We ran r2SCAN+rVV10+SOC on a neutral W interstitial in W4STe7 (space group Pm) (24-atom cell, from the pure elements) (remark: doubtful: it includes the strain energy of another functional's geometry) and found that its defect formation enthalpy ΔHf is 3.8 eV.
We ran r2SCAN+rVV10 on a (010) slab of orthorhombic NiIn₂ (space group Fddd) (thickness t = 9.4 Å) and found that its specific surface energy is 1.0 J/m2.
We ran DFT-HSE06 on LaNiO6At (space group P312) and found that its calculated largest energy gap near the Fermi level is 1.276 eV and its calculated HOMO-LUMO energy gap ΔEHL is 1.276 eV.
When tetragonal SrGa₂S₄ (space group I422) is calculated with DFT-HSE06, the threshold energy for strong absorption (10 per micrometer) is 4.728 eV, the spectral reflectance at 589 nm is 14.96 %, the index of refraction at 589 nm is 2.262, the optical extinction coefficient at a wavelength of 589 nm is 0.000, the index of refraction at 193 nm is 3.043 and the optical extinction coefficient at a wavelength of 193 nm is 1.258.
We ran DFT-r2SCAN on the neutral P vacancy (V_P) in tetragonal CaFeIrP₂ (space group I4̄m2) (25-atom simulation cell, with respect to the elemental phases) and found that its defect formation enthalpy ΔHf is 2.8 eV.
We ran BLYP on orthorhombic MgTe (space group Pmmn) and found that its average volume per atom is 39 A^3/atom. Experiment gives MgTe (P63mc) a volume of 32.42 Å³/atom (diffraction).
When a (101) film of PtIn2 (about 11 Å thick) is calculated with DFT-r2SCAN (remark: doubtful), the DOS within ~0.2 eV of EF is 0.450 states/eV per atom.
When hexagonal ZrFeSb (space group P6₃mc) is calculated with DFT-HSE06, the DOS within ~0.2 eV of EF is 0.312 states/eV per atom, the spin polarization around the Fermi energy is -39.43 % and the maximum atom-resolved spin moment is 2.655 μ_B.